At the PBEsol+U level, 2H-barium nickel trioxide shows a V/N of 12.6 Å3/atom. In experiments on it, the volume is 13.20 Å³/atom (diffraction).

According to HSE06, AgBaSbSr [F-43m] has a median ħω of optical transitions of 1.064 eV.

According to r2SCAN+rVV10, a neutral Si vacancy in BNi6Si2 [P31m] (27-atom cell) has a density of states N(E) averaged over approximately E_F ± 0.4 eV of 0.635 states/eV per atom.

At the SevenNet-0 (machine-learned potential) level, GdInNiPd3 [R3m] shows a Voigt–Reuss–Hill shear modulus of 29.19 GPa, a Young's modulus E in the Hill approximation of 81.28 GPa, a maximum zone-centre phonon frequency ω_max of the modelled cell of 250.9 cm^-1, a Poisson's ratio (Hill) of 0.392, a polycrystalline P-wave velocity of 4.012 km/s and an isotropic aggregate V_S of 1.690 km/s.

According to r2SCAN+D3(BJ), a neutral vanadium vacancy in VCl3 (vanadium trichloride) [P-31m] (24-atom cell) has a total spin moment m_s of the cell of 7 μB and a largest on-site spin moment of 1.778 μB.

According to HSE06, S2SeY2 [Immm] (remark: doubtful) has a hole effective mass (harmonic mean over directions) of 0.672 m0.

At the r2SCAN+rVV10 level, the (001) surface of TiTaO4 [P2/c] (10.0 Å film) shows a specific surface energy of 1.73 J m-2.

According to HSE06, AlSnTi6 [P-3m1] has a theoretical energy band gap of 0.00 eV.

According to LDA, a slab cut parallel to the (010) plane of Mo2V (about 11 Å thick ({110} on the underlying cubic axes)) has a density of states N(E) averaged over approximately E_F ± 0.2 eV of 0.886 states/eV per atom.

At the PBEsol level, a (100)-oriented surface of La5PSe4 [I4/mmm] (8.5 Å film) shows a density of states N(E) averaged over approximately E_F ± 0.2 eV of 0.657 states/eV per atom.

According to HSE06+D3(BJ), NbS6Sn2 [C2/m] has a V/N of 20.9 Å3/atom.

According to v2-sregTM, a neutral Pd vacancy (site 2 of 4) in BiCu2Pd9 [P4/mmm] (24-atom cell) has a density of states N(E) averaged over approximately E_F ± 0.4 eV of 0.802 states/eV per atom.

At the r2SCAN level, OSiTi3 [Cmcm] shows a density of states N(E) averaged over approximately E_F ± 0.4 eV of 0.463 states/eV per atom.

At the HISS level, a neutral Cd-on-Mg antisite in Cd3Mg2S5 [Imm2] (30-atom cell) shows a theoretical width of the largest electronic gap close to E_F of 3.140 eV and a theoretical HOMO-LUMO gap of 3.140 eV.

At the HSE06 level, O7Sc2Zr2 [C2/m] shows a ΔH_f of -3.57 eV per atom.

At the LDA level, C8Mg7N16Y [C2/m] (close pair) (remark: doubtful: it includes the strain energy of another functional's geometry) shows a pair interaction energy (negative = attractive) of -0.273 eV.

At the HSE06 level, a (100)-oriented surface of MoV8 [I4/mmm] (17.9 Å film) shows a density of states N(E) averaged over approximately E_F ± 0.2 eV of 0.921 states/eV per atom.

According to PBEsol, a (10-10)-oriented surface of AsBiLa2 [R-3m] (7.7 Å film) has a specific surface energy of 1.14 J m-2.

At the HSE06 level, a neutral P interstitial in P2RbS7V [C2] (33-atom cell, from the pure elements) shows a defect formation enthalpy ΔH_f of 1.39 eV.

According to HSE06, the (110) surface of ScAuAgGa [F-43m] (4.6 Å film) has a theoretical energy band gap of 0.00 eV.

According to PBEsol+DMFT, a neutral W vacancy (site 2 of 2) in CrN6NbW4 [P-6m2] (48-atom cell) (remark: not the ground state) has a largest long-lived d-shell local moment in the paramagnetic state of 2.663 μB and a maximum instantaneous local moment of a d shell of 3.083 μB.

According to r2SCAN+rVV10, a (010)-oriented surface of Ag2Se3Si [P21/c] (10.3 Å film) has a theoretical minimum vertical band gap of 1.984 eV.

According to MACE-MPA-0 (machine-learned potential), Ge substituting for P (site 1 of 6) in InAlP2 [Cm] (1 in 18) has a substitution energy E_sub of 1.30 eV.

At the PBEsol level, a neutral Ag-on-Al antisite (site 1 of 2) in Ag2Al [P-62m] (27-atom cell) (remark: doubtful) shows a density of states N(E) averaged over approximately E_F ± 0.4 eV of 0.201 states/eV per atom.

At the r2SCAN level, the (001) surface of CoPd2Ni5 [Immm] (7.5 Å film) shows a net magnetic moment μ of 0.82 μB/atom.

At the r2SCAN+rVV10 level, a (11-20)-oriented surface of Co3Zn [P-6m2] (3.8 Å film) shows a net magnetic moment μ of 1.42 μB/atom.

According to PBEsol, Zr3CuN [Cmcm] has a density of states N(E) averaged over approximately E_F ± 0.4 eV of 0.662 states/eV per atom.

According to HSE06, a neutral Ga interstitial in GaSeZr [P4/nmm] (24-atom cell, from the pure elements) (remark: doubtful: it includes the strain energy of another functional's geometry) has a defect formation enthalpy ΔH_f of 0.68 eV.

According to MACE-MPA-0 (machine-learned potential), YNbSn [P4/nmm] has a ΔH_f of -0.48 eV per atom.

According to r2SCAN, Ni2Al3 [I4/mmm] has a V/N of 12.4 Å3/atom.

According to r2SCAN+SOC, a neutral Zr-on-Hf antisite in Hf3N8Sc4Zr [R-3m] (32-atom cell, from the pure elements) (remark: doubtful: it includes the strain energy of another functional's geometry) has a defect formation enthalpy ΔH_f of 0.03 eV.

According to BEEF-vdW, In at the Sn position in SnY2Zn [P-1] (1 in 8) (remark: doubtful: it includes the strain energy of another functional's geometry) has a substitution energy E_sub of 0.80 eV.